Crystal & Symmetry & Case & lab value & Method & Remark & Result \\
\hline
NbRuGe & P-6m2 & - & - & SG4 & - & basal-plane ρλ 14.58 10⁻¹⁶ Ω m²; ρλ product along [001] 6.229 10⁻¹⁶ Ω m² \\
Ge$_{2}$La$_{2}$Te & R$\bar{3}$m & - & - & GAM & - & cell volume per atom 29.5 Å3/atom \\
AuAs & P21/m & - & - & DFT-PBEsol & - & enthalpy of formation 0.11 eV atom⁻¹ \\
tetragonal scheelite lutetium niobate & - & under biaxial strain of +1% in the (001) plane & - & HSE12s & - & computed energy gap 5.57 eV \\
NbSb & P2$_{1}$3 & - & - & DFT-r2SCAN & doubtful & EPC constant λ 0.997; electronic mean free path at T = 300 K 1.408 nm \\
CoGeMn$_{2}$ & F$\bar{4}$3m & -0.75% axial strain in the [001] direction & unstrained CoGeMn2 (F-43m): saturation moment per atom = 0.7475 μB (polycrystal, 5 K, SQUID) & DFT-PBEsol & doubtful & total magnetic moment per atom 0.75 μB/atom \\
Ca$_{2}$F$_{2}$Li$_{2}$SeTe & P4mm & - & - & SevenNet-0 (machine-learned potential) & - & bulk modulus 46 GPa \\
gallium vanadate & C2/m & - & - & WC & - & cell volume per atom 11.5 Å3/atom \\
Cd$_{4}$S$_{4}$TeZn & I$\bar{4}$m2 & - & - & HISS & - & computed smallest direct gap 1.776 eV \\
CuNbO$_{3}$ & C2/m & under biaxial strain of +2.4% in the (001) plane, other dimensions fixed & - & PET-OMAD-S+D3(BJ) (machine-learned potential) & - & strain energy per atom 5.667 meV per atom; average of the two in-plane principal stresses (tension taken as positive) 2.596 GPa \\
C$_{4}$HfNb$_{3}$ & Pm$\bar{3}$m & - & - & SevenNet-0 (machine-learned potential) & - & enthalpy of formation -0.67 eV atom⁻¹ \\
Ga2S2Te & I41md & -1.5% uniaxial strain along [100] & - & HSE03 & - & computed energy gap 2.81 eV \\
BaAlAu2Ga & I-4m2 & - & - & PET-OMat-S (machine-learned potential) & - & lowest q = 0 optical phonon frequency ν$_{opt}$ (minus sign if imaginary) 54.22 1/cm \\
Mg$_{2}$STe$_{3}$Zn$_{2}$ & Pmm2 & - & - & DFT-r2SCAN & - & lattice parameter a 4.287 angstrom; lattice parameter b 8.690 angstrom; c-axis length 6.089 angstrom; mass per unit volume 4.350 g cm⁻³; average nearest-neighbour interatomic distance 2.550 angstrom; shortest S–neighbor distance in the first coordination shell 2.456 angstrom \\
Al5C3N & P63mc & +3% biaxial strain in the (10-10) plane, other dimensions held & - & PET-MAD-S 1.6 (machine-learned potential) & - & strain energy per atom 23.67 meV per atom; average of the two in-plane principal stresses (tension taken as positive) 10.54 GPa \\
Bi$_{2}$PbZn & I$\bar{4}$2d & at the lattice parameters of ZnSnBi$_{2}$ & - & r2SCAN+SOC & - & mean density of states in a window of roughly ±0.2 eV centred on E$_{F}$ 0.181 states/eV per atom \\
Ba2BiNbO6 & R-3 & - & - & DFT-r2SCAN & - & cell volume per atom 15.8 Å3/atom \\
indium vanadate-V & - & under biaxial strain of +1.5% in the (100) plane, other dimensions fixed & - & DFT-PBEsol & - & ε$_{s}$ 34.0 \\
zinc tin antimonide & I$\bar{4}$2d & -3% axial strain in the [110] direction & - & PET-MAD-S 1.6+D3(BJ) (machine-learned potential) & - & cell volume per atom 30.4 Å3/atom \\
A15 Mo3Si & Pm-3n & - & - & DFT (LDA) & without LO-TO splitting & highest Γ-point phonon frequency 344 1/cm \\
MoW2N6 & C222 & at 1.5 GPa & - & DFT-PBEsol & without LO-TO splitting & highest Γ-point phonon frequency 1188 1/cm \\
BaCaPF & P4/nmm & - & - & DFT-PBEsol & - & electron band mass 1.16 m_0 \\
Cl$_{2}$HK$_{3}$ & P$\bar{3}$m1 & +1.5% axial strain in the [11$\bar{2}$0] direction & - & PBEsol+D3(BJ) & - & computed energy gap 3.44 eV \\
Ge$_{3}$S$_{6}$Se$_{2}$Si & P1 & - & - & DFT (LDA) & - & direction-averaged hole mass m$_{h}$ (harmonic mean) 1.664 m_0 \\